Calculated properties

Calculations on γ-O8P2Zn3 (under +3% shear between [001] and [010]) with PBEsol yield a computed Eg of 3.56 eV.

Calculations on orthorhombic ordered Ge0.375Si0.625 (Amm2) (uniaxial strain ∥ [010]: -2.4%) with HSE06@PBE yield a computed Eg of 0.75 eV.

In experiments on O2Ti (phase not stated), the band gap is 3.0 eV (298 K). Calculations on tetragonal O2Ti (P4_2/nmc) with GW (G₀W₀@PBE) yield a computed Eg of 3.80 eV.

With HSE06, we obtain for thenardite (Na2O4S) (Fddd) a computed Eg of 7.05 eV.

Calculations on a sheet of ScSbSeTe2 (-2.4% biaxial strain in its plane) with revPBE yield a computed Eg of 0.92 eV.

Calculations on trigonal Hf3S3Se5Zr (P3m1) (biaxially strained by +1.2% in the (0001) plane) with HSE06@PBE yield a computed Eg of 1.12 eV.

Calculations on hexagonal Al3Sc2Ta2 (P6/mmm) (biaxially strained by +0.5% in the (0001) plane) with LDA yield a computed Eg of 0.00 eV.

Measurements on BN (R3m) find an optical gap of 5.95 eV (3-layer polytype, 8 K, micro-photoluminescence). Calculations on rhombohedral BN with B3LYP yield a computed Eg of 5.81 eV.